Computed values

[r2SCAN] TiSe in P-6m2, No. 187: ω_max(Γ) of the simulation cell = 300.8 cm-1
[PBEsol] CuCrO2 in Cmcm, No. 63, at 3 GPa: ω_max(Γ) of the simulation cell = 733.2 cm-1, highest spin moment of any atom = 2.354 Bohr magnetons [lab value: CuCrO2 (R-3m): ordered moment 2.8 μB (for Cr, give or take 0.2, the largest moment of an elliptical helix, at 5 K, by neutron diffraction, on a single crystal)]
[PET-OMAD-S (machine-learned potential)] PtZn3 in P4/mmm, No. 123 (remark: doubtful: it relaxed to a cell whose proportions differ from the given one's by over 8%): ω_max(Γ) of the simulation cell = 194.9 cm-1
[N12] AgAuAl2S4 in I-4, No. 82: ω_max(Γ) of the simulation cell = 445.9 cm-1
[MACE-MPA-0 (machine-learned potential)] WNi3Mg2 in P4/mmm, No. 123: ω_max(Γ) of the simulation cell = 310.1 cm-1
[r2SCAN] LiTa3O8 in Cm, No. 8: ω_max(Γ) of the simulation cell = 968.0 cm-1
[SevenNet-0 (machine-learned potential)] FeRh2In in R-3m, No. 166, +1% biaxial strain in the (0001) plane (remark: not the ground state): ω_max(Γ) of the simulation cell = 182.8 cm-1, E(ε) − E(0) = 1.923 meV atom⁻¹, average of the two in-plane principal stresses (tension taken as positive) = 2.052 GPa
[MACE-MPA-0 (machine-learned potential)] Sb2O2S in Pnnm, No. 58: ω_max(Γ) of the simulation cell = 577.9 cm-1
[r2SCAN] SnCl2 in P2_1/m, No. 11: ω_max(Γ) of the simulation cell = 234.3 cm-1
[PBEsol] Ba2Sr3CaO6 in C2/m, No. 12: ω_max(Γ) of the simulation cell = 397.1 cm-1
[rVV10] Mg6TeS5 in Cm, No. 8: ω_max(Γ) of the simulation cell = 382.0 cm-1, MgTe–MgS mixing energy (R-3m endmembers as reference) = 9.987 meV atom⁻¹
[vdW-DF3-opt2] Cs4PdPtH4 in Cmmm, No. 65: ω_max(Γ) of the simulation cell = 1930 cm-1, Cs2PdH2–Cs2PtH2 mixing energy (I4/mmm endmembers as reference) = -0.345 meV atom⁻¹
[r2SCAN] AcCuF6 in C2/m, No. 12, at 5 GPa: ω_max(Γ) of the simulation cell = 607.7 cm-1, highest spin moment of any atom = 1.233 Bohr magnetons
[SevenNet-l3i5 (machine-learned potential)] SrAl4S7 in C2/c, No. 15: ω_max(Γ) of the simulation cell = 487.7 cm-1
[PET-OMAD-S (machine-learned potential)] CaMg3C8 in Immm, No. 71: ω_max(Γ) of the simulation cell = 1965 cm-1
[PET-OMAD-S (machine-learned potential)] CsLi2LaI6 in R3: ω_max(Γ) of the simulation cell = 216.5 cm-1